PBEsol gives La$_{2}$CuN$_{3}$ (Immm) (under biaxial strain of +1.2% in the (100) plane) a volume of 14.8 Å³ per atom.
rVV10 gives C$_{19}$H$_{15}$NO$_{6}$S$_{4}$ (P$\bar{1}$) (P = 0.5 GPa) a volume of 10.4 Å³ per atom. When C19H15NO6S4 (P-1) at ambient pressure is measured, the volume is 11.40 Å³/atom (300 K, diffraction).
HSE06 gives TaIr (Pnma) (remark: doubtful: it relaxed to a cell whose proportions differ from the given one's by over 8%) a formation energy of -0.77 eV per atom.
SevenNet-0 (machine-learned potential) predicts that TiRuPtAl (I$\bar{4}$m2) (remark: doubtful: it relaxed to a cell whose proportions differ from the given one's by over 8%) has a shear modulus (Hill average) of 23.84 GPa, a Young's modulus (Hill average) of 68.78 GPa, a Poisson's ratio (Hill average) of 0.443, a longitudinal speed of sound in a polycrystal of 4.691 km/s, a transverse speed of sound in a polycrystal of 1.505 km/s and an elastic Debye temperature of 208.6 K.
r2SCAN predicts that Ce$_{2}$Ni$_{4}$InSi$_{3}$ (P$\bar{4}$m2) has a density of 7.329 g/cm³, a mean distance to the nearest neighbour of 2.496 Å, a lattice constant a of 4.050 Å, a lattice constant c of 9.861 Å and a mean distance from the Ce site to its 17 nearest neighbours of 3.158 Å.
PBEsol gives ordered Si$_{0.75}$Ge$_{0.25}$C (Amm2) (P = 12 GPa) a volume of 10.6 Å³ per atom.
r2SCAN+D3(BJ) gives chlorine monofluoride (P2$_{1}$/c) a volume of 17.9 Å³ per atom.
AM05 predicts that Fe$_{12}$Co$_{3}$Ni (Pm$\bar{3}$m) has a density of states within about 0.4 eV of the Fermi level of 0.785 states/eV per atom, a spin polarisation near the Fermi level of -24.72 % and a largest spin moment on one atom of 2.613 μB.
r2SCAN gives HfNb$_{2}$P (Cmcm) (P = 5 GPa) a lattice constant a of 3.473 Å, a lattice constant b of 9.797 Å, a lattice constant c of 7.949 Å, a density of 9.707 g/cm³, a mean distance to the nearest neighbour of 2.570 Å and a shortest distance from Hf to its first shell of neighbours of 2.707 Å.
PBEsol predicts that ordered Ba$_{0.25}$Ca$_{0.75}$O (Pm$\bar{3}$m) has a Poisson's ratio (Hill average) of 0.251, a longitudinal speed of sound in a polycrystal of 6.518 km/s, a transverse speed of sound in a polycrystal of 3.757 km/s and an elastic Debye temperature of 494.0 K.
WC predicts that ScTe4 (P4/mcc) has a volume of 29.8 Å³ per atom.
SCAN predicts that Ag$_{2}$CuIn (P3m1) (remark: doubtful) has a density of states within about 0.2 eV of the Fermi level of 0.259 states/eV per atom.
r2SCAN predicts that PtLi$_{7}$ (Fm$\bar{3}$m) ((001) biaxial strain, ε$_{∥}$ = +3%, ε$_{⊥}$ = 0) (remark: doubtful: the k-mesh, or the interpolation on it, may be too coarse) has a density of states within about 0.2 eV of the Fermi level of 0.344 states/eV per atom.
r2SCAN gives Ag$_{5}$FBr$_{4}$ (I4/mmm) a theoretical band gap of 0.60 eV.
optB86b-vdW predicts that GaNBr (C2/m) has a theoretical band gap of 2.49 eV.
LAK predicts that hexagonal WO3 (P6/mmm) (-1% biaxial strain in the (11-20) plane) (remark: doubtful) has a hole mass (harmonic mean over directions) of 1.799 m_e.
PBEsol gives KAg$_{3}$HfTe$_{4}$ (P$\bar{4}$3m) a mean electron effective mass of 0.34 electron masses.
revTPSS predicts that Mn$_{3}$Fe$_{2}$Ni (P3m1) has a net magnetic moment of 2.75 μB per atom.
HSE06 gives CdSb$_{2}$ (P$\bar{3}$m1) a density of states within about 0.2 eV of the Fermi level of 0.340 states/eV per atom and a mean Fermi velocity of 9.480 10⁵ m/s.
DSH gives MgSc2SiN4 (I-42m) a theoretical band gap of 4.19 eV.
HSE06 gives Mn$_{2}$IrO$_{4}$ (P2/m) (remark: doubtful: it includes the strain energy of another functional's geometry) an energy relative to the Cmmm order of 40.84 meV/atom.
r2SCAN-L gives WAs2 (Cmc21) (-1.5% uniaxial strain along [001], other dimensions held) a density of states within about 0.2 eV of the Fermi level of 0.198 states/eV per atom.
PBEsol predicts that Ba$_{2}$Zn$_{2}$Ge (C2/c) (in the Ba$_{2}$Zn$_{2}$Sn lattice) (remark: doubtful) has a density of states within about 0.2 eV of the Fermi level of 0.672 states/eV per atom.
HSE06 predicts that Mn$_{2}$Fe$_{4}$CoNi$_{5}$ (Pmm2) ([010] axis strained uniaxially by -1%) has a theoretical band gap of 0.00 eV.
HSE06+D3(BJ) predicts that C$_{11}$H$_{17}$NO$_{3}$ (P1) ([001] axis strained uniaxially by +0.75%) (remark: doubtful) has a mean electron effective mass of 4.25 electron masses.
r2SCAN+rVV10 gives MnGeSb2O8 (Cmmm) (remark: not the ground state) a volume of 11.0 Å³ per atom.
PBEsol predicts that Co$_{5}$AlCu (I4mm) has a volume of 10.9 Å³ per atom.
vdW-DF3-opt2 predicts that Y2Pt5Si2 (P4/mmm) (remark: doubtful) has a density of states within about 0.2 eV of the Fermi level of 0.371 states/eV per atom.
PBEsol gives Nb$_{3}$WFe$_{2}$ (P4/mmm) (spins antiparallel between neighbouring (110) planes) a theoretical band gap of 0.00 eV.
mBEEF gives TiNbW2C3 (Cm) a density of states within about 0.2 eV of the Fermi level of 0.281 states/eV per atom.
r2SCAN+rVV10 predicts that sodium yttrium oxide (R$\bar{3}$m) has a mean electron effective mass of 0.88 electron masses.
HSE06 gives MgTiAg4 (Cmmm) (+0.75% uniaxial strain along [100]) a density of states within about 0.2 eV of the Fermi level of 0.336 states/eV per atom, an energy relative to the unstrained cell of 0.513 meV/atom and a uniaxial stress, positive in tension of 1.224 GPa.